Calculations on PtSnS$_4$ (C2/m, #12) (+3% uniaxial deformation along [001], cell otherwise fixed) with PBE+D3(BJ) yield a mean NN distance of 2.462 Å, a shortest center-to-vertex distance in the Sn coordination polyhedron of 2.576 Å and a longest center-to-vertex distance in the Sn coordination polyhedron of 2.613 Å.

Calculations on Mo$_3$WSe$_3$Te$_5$ (Pm, #6) ((001) plane strained biaxially by +3%) with r2SCAN yield a mean density of states in a window of roughly ±0.4 eV centred on E$_F$ of 0.312 states/eV per atom.

Calculations on YLa$_3$O$_6$ (P3m1, #156) with PBE yield a calculated smallest direct gap of 3.996 eV.

With AM05, we obtain for Pb$_4$HgPd (I422, #97) an average volume per atom of 26 A^3/atom.

With PET-MAD-S 1.6 (machine-learned potential), we obtain for NbSiC$_2$ (P3m1, #156) ((0001) plane strained biaxially by -1%) an energy relative to the unstrained structure of 3.076 meV/atom and an average in-plane normal stress (+ tensile, − compressive) of -3.958 GPa.

Calculations on NiTi$_2$HfSi$_4$ (Pm, #6) with PET-OMat-S (machine-learned potential) yield a shear modulus (VRH average) of 54.18 GPa, an aggregate Young's modulus Y (VRH) of 143.4 GPa, a ν$_{VRH}$ of 0.323, a longitudinal wave velocity of the polycrystalline aggregate of 5.779 km s⁻¹, a v$_t$ (polycrystal) of 2.953 km s⁻¹ and a θ$_D$ from the mean sound velocity of 400.5 K.

With MACE-MPA-0 (machine-learned potential), we obtain for Ge$_2$BiSb$_3$Te$_8$ (Pm, #6) (remark: without LO-TO splitting) a highest-frequency Γ mode without LO–TO splitting of 145 cm-1.

Calculations on NiPdSi$_2$ (P4mm, #99) with PBEsol (remark: without LO-TO splitting) yield a highest-frequency Γ mode without LO–TO splitting of 391 cm-1.

Calculations on ZrSiO$_4$ (R$\bar{3}$m, #166) with rigid-ion Morse (force field) yield an average volume per atom of 24 A^3/atom. Measurements on ZrSiO4 (I41/amd) find a volume of 10.94 Å³/atom (diffraction).

Calculations on NiFe$_3$B$_2$ (Fmm2, #42) (under +1.2% shear between [100] and [010]) with PBE yield a mean density of states in a window of roughly ±0.2 eV centred on E$_F$ of 0.586 states/eV per atom, a spin polarisation in the vicinity of the Fermi level of -13.26 % and a largest local magnetic moment (spin contribution) of 2.165 μB.

Calculations on TaYO$_4$ (P2$_1$, #4) ((001) plane strained biaxially by +1.6%) with PBEsol yield an average electron effective mass of 1.32 m0.

With PBEsol, we obtain for NiSrOTe (Cmcm, #63) an enthalpy of formation of -1.1 eV/atom.

Calculations on thortveitite-type In$_2$Ge$_2$O$_7$ (P = 5 GPa) with PBEsol+D3(BJ) yield a calculated smallest direct gap of 1.991 eV. Experiment gives In2Ge2O7 (C2/m) at ambient pressure a band gap of 4.43 eV.

With MACE-MPA-0 (machine-learned potential), we obtain for CdGeCO (P3m1, #156) (remark: without LO-TO splitting) a highest-frequency Γ mode without LO–TO splitting of 744 cm-1.

Calculations on MoWO$_6$ (P4/n, #85) (-2.25% uniaxial deformation along [100], cell otherwise fixed) with vdW-DF-cx (remark: doubtful: the result may have an error that comes from the set-up or the analysis) yield an average electron effective mass of 0.25 m0.

Calculations on HgPSe$_2$ (R$\bar{3}$m, #166) with PW91 yield a mean density of states in a window of roughly ±0.2 eV centred on E$_F$ of 0.500 states/eV per atom and an average Fermi velocity of 6.685 10⁵ m/s.

With LDA, we obtain for AuAl (Cmmm) an enthalpy of formation of -0.3 eV/atom. In the lab, AuAl (phase not stated) shows a formation enthalpy of -77.4 kJ/mol (assumed ordered).

Calculations on Zr2CN (Imma) with LDA (remark: doubtful: it includes the strain energy of another functional's geometry) yield an E − E(R$\bar{3}$m ordering) of -1.858 meV/atom.

Calculations on LaPdCu4 (R3m) (at 6 GPa) with RPBE yield a mean density of states in a window of roughly ±0.2 eV centred on E$_F$ of 0.483 states/eV per atom.

With PBE+D2, we obtain for In$_3$As$_2$Sb (Cm, #8) (Cm atomic arrangement with 50% mixed pairs) a calculated energy gap of 0.0 eV.

With PBEsol, we obtain for wurtzite HgSe (P6$_3$mc, #186) (remark: doubtful) an enthalpy of formation of -0.2 eV/atom. As measured, HgSe (sphalerite, F-43m) has a formation enthalpy of -59.413 kJ/mol (298 K).

Calculations on ZnPb$_4$S$_4$Se (Cm, #8) (in the unit cell of Pb$_4$CdS$_4$Se) with PBEsol yield a calculated energy gap of 0.7 eV.

Calculations on Cs3Gd2Br9 (R-3c) with PBE+U yield a total magnetic moment per atom of 1.0 Bohr magnetons per atom.

Calculations on NiZnRb$_2$Cl$_6$ (P$\bar{3}$m1, #164) with HSE06 yield a total magnetic moment per atom of 0.2 Bohr magnetons per atom.